Computed values

At the DFT-PBEsol level, BaPbSn2O6 in P4/mmm shows a G_VRH of 89.89 GPa, a Hill Young's modulus E_H of 226.2 GPa, a c11 of 282.3 GPa, a c12 of 94.77 GPa and a c13 of 90.85 GPa. When AlN (P63mc) is measured, the shear modulus is 130 GPa (polycrystal, ultrasonic), the Young's modulus is 310 GPa (ceramic, 99.8% pure), the Poisson's ratio is 0.237 (ceramic), the Vickers hardness is 1230 kgf/mm² (wurtzite) and the longitudinal speed of sound is 10.92 km/s (single crystal, average of measured single-crystal elastic constants). At the MEAM (force field) level, 2H-AlN shows a G_VRH of 70.19 GPa, a Hill Young's modulus E_H of 191.6 GPa, a total energy per atom referenced to the zinc-blende (B3) structure of -29.97 meV atom⁻¹, a polycrystalline Poisson's ratio ν (Hill average) of 0.365, a H_V (empirical estimate) of 10.60 GPa and a longitudinal wave speed c_L in a polycrystal of 10.06 km s⁻¹. According to Stillinger-Weber (force field), ordered CdSe0.5Te0.5 in P-4m2 has a G_VRH of 24.34 GPa, a Hill Young's modulus E_H of 62.36 GPa, a c11 of 80.79 GPa, a c12 of 25.84 GPa, a c13 of 34.88 GPa and a c33 of 73.92 GPa. According to SevenNet-l3i5 (machine-learned potential), Hg7S6Se in R3m has a G_VRH of 13.33 GPa, a Hill Young's modulus E_H of 36.61 GPa, a c11 of 69.43 GPa, a c12 of 38.99 GPa, a c13 of 35.56 GPa and a c33 of 73.42 GPa.